Task: estimate the DFT (r2SCAN) result for Ag2In in Cmcm (+0.75% biaxial strain in the (001) plane).
Answer: atomic volume 19.1 Å^3/atom

Q: What does CHGNet 0.3.0+D3(BJ) (machine-learned potential) give for Cd2Zn3S2Se3 in No. 44 ((001)-plane biaxial strain: +1.5%)?
A: The atomic volume is 23.6 Å^3/atom.

Task: estimate the DFT (PBEsol) result for Zr2CSb in No. 194.
Answer: atomic volume 17.5 Å^3/atom

Task: estimate the r²SCANh result for magnesium silicide (Mg2Si) in No. 225 (ε_[001] = +2.4%, uniaxial).
Answer: atomic volume 21.4 Å^3/atom
As measured, unstrained Mg2Si (Fm-3m) has a volume of 21.22 Å³/atom (diffraction).